Calculated properties

As measured, unstrained Ag2GeS3 (Cmc21) has a volume of 22.06 Å³/atom (diffraction).
Task: estimate the HSE06 result for orthorhombic Ag2GeS3 (space group Cmc2_1) (biaxially strained by +1.6% in the (100) plane).
Answer: volume per atom 22.9 Å³/atom

Task: estimate the PET-OMat-S (machine-learned potential) result for EuPtAs2 (space group Cmcm).
Answer: lowest zone-center optical phonon frequency (negative if imaginary) 42.33 cm⁻¹

Task: estimate the PBEsol result for rhombohedral Y6OsO12 (space group R-3).
Answer: E_form -3.17 eV/atom

Q: What does HSE06 give for rhombohedral PbCdSTe (space group R3m) (biaxially strained by -3% in the (0001) plane)?
A: The calculated E_g is 0.44 eV.